Computed values

We ran r2SCAN+rVV10 on an ultrathin sheet of WSeTe (remark: doubtful) and found that its ionisation energy is 5.50 eV.
We ran TPSS on CoIrAl2 in P4/mmm, #123 and found that its total magnetic moment per atom is 0.06 μ_B/atom.
We ran GGA-PBEsol on H2Cd2O2BrCl in P3m1, #156 (3 + 3 superlattice) and found that its ΔEf is -1.11 eV per atom.
When Hf3ZrSi2N2 in Pm, #6 is calculated with GGA-PBEsol, the ΔEf is -1.23 eV per atom.
When a sheet of ZnAl2S4 (two layers, turned 180°, S over S) is calculated with DFT-LDA (remark: doubtful), the work function φ is 3.47 eV.
When a sheet of ZrSSe (two layers, turned 180°, S over Se) is calculated with PBE+D3(BJ) (remark: doubtful), the conduction band minimum below the vacuum level is 5.37 eV.
We ran r2SCAN+rVV10 on an ultrathin sheet of molybdenum diselenide (MoSe2) (two layers, turned 180°, Se over a hollow) and found that its calculated E_gap is 1.29 eV.
We ran DFT-LDA on a sheet of Y2Te2Se (two layers, turned 180°, Te over Y) (remark: doubtful) and found that its ionisation energy is 5.89 eV.
We ran DFT-LDA on an ultrathin sheet of titanium diselenide (TiSe2) and found that its near-Fermi-level density of states (DOS, window half-width ≈ 0.2 eV) is 0.316 states/eV per atom.
We ran PET-MAD-S 1.6 (machine-learned potential) on Zn4TeSSe2 in P3m1, #156 (1 + 1 superlattice) and found that its bulk modulus is 59 GPa.
We ran GGA-PBE on Ba3SrBi2 in Immm, #71 and found that its calculated E_gap is 0.00 eV.
We ran WC on YBiO2Cl2 in P4mm, #99 (1 + 1 superlattice) and found that its CBM effective mass is 0.28 m₀.
We ran PET-OMAD-S+D3(BJ) (machine-learned potential) on Al2Ga2PAs2Sb in Cm, #8 (2 + 2 superlattice) and found that its bulk modulus is 68 GPa.
We ran HSE06@PBE on an ultrathin sheet of BiSbTe3 (two layers, turned 180°, Te over a deeper Te) and found that its conduction band minimum below the vacuum level is 4.12 eV.
When cubic perovskite cesium cadmium bromide in Pm-3m, #221 is calculated with PBEsol+D3, the ΔEf is -1.76 eV per atom. In experiments on CsCdBr3 (P63/mmc), the formation enthalpy is -743 kJ/mol (powder, 298.1 K, solution calorimetry).
We ran GGA-PBE on AlBNAs in P3m1, #156 and found that its bulk modulus is 145 GPa.